Within r2SCAN, Y3Co3Si7 in Amm2 is found to have a spin polarisation of the current, negative for the minority spin of 0.0 %, a lowest plasma frequency of any direction of 2.05 eV, a highest plasma frequency of any direction of 4.05 eV, a resistivity times mean free path of 18.0 10⁻¹⁶ Ω m², a resistivity times mean free path, along the best axis of 13.2 10⁻¹⁶ Ω m² and a resistivity times mean free path, along the worst axis of 43.9 10⁻¹⁶ Ω m².
Cu2OF2 in Ibam, #72 was studied in r2SCAN, where its volume equals 11 Å³/atom.
Hf4In3C2Cl2 in P-3m1, #164 was studied in r2SCAN+rVV10, where its density equals 9.32 g/cm³, its energy above competing phases equals 9 meV/atom, its cohesive energy equals 5.88 eV/atom and its states at Fermi level equals 0.20 per eV per atom.
Within r2SCAN+rVV10, CaBr2 in P-3m1, #164 is found to have a volume of 32 Å³/atom. When CaBr2 (Pnnm) is measured, the volume is 32.74 Å³/atom (diffraction).
KNb3O7 in I-4m2, #119 (wavelength: 633, thickness: 200) was studied in PBEsol, where its least plasma energy over polarisations equals 0.64 eV, its ratio of the second-greatest to the greatest of the three principal plasma energies equals 1, its width of the clear window above the lowest plasmon equals 1.02 eV, its reflectance at 633 nm equals 27 %, its plasmonic quality −ε1/ε2 at 633 nm equals 0.83 and its lightness L* equals 43.
CdTaS2 in P63/mmc was studied in r2SCAN, where its net magnetic moment equals 0.0 μB/atom.
Within a calculation of effective masses (r2SCAN on HSE06's structure, without spin-orbit coupling), Sr3PbSe3S in Pm-3m, #221 is found to have a mean hole mass of 0.19 mₑ, a density-of-states mass of the electrons of 0.72 mₑ, an electron mass in the lightest direction of 0.20 mₑ, an electron mass in the heaviest direction of 0.20 mₑ, an electrons' distance to the next band at their edge of 0.00 eV and a density-of-states mass of the holes of 0.18 mₑ.
Within r2SCAN+rVV10, NaTaKr2Cl6 in Fm-3m, #225 is found to have a net magnetic moment of 0.0 μB/atom.
ZrAu2 in I4/mmm, #139 was studied in r2SCAN, where its largest atomic moment equals 0.22 μB, its magnetisation equals 0.00 T, its size of the spin polarisation at Fermi level equals 0.0 % and its lead of parallel spins over the best other order equals -1 meV per magnetic atom.
CsCu3S2 in P-3m1, #164 was studied in r2SCAN+rVV10, where its mean electron effective mass equals 0.45 m_e.
PbHfO3 in R3c, #161 was studied in r2SCAN, for one domain at 0 K, where its size of the longitudinal piezoelectric coefficient d along c equals 26.2 pC/N.
α-YSF was studied in optB86b-vdW, where its density equals 4.82 g/cm³ and its energy above competing phases equals -34 meV/atom. When YSF (P4/nmm) is measured, the density is 4.79 g/cm³ (tetragonal PbFCl type, X-ray density).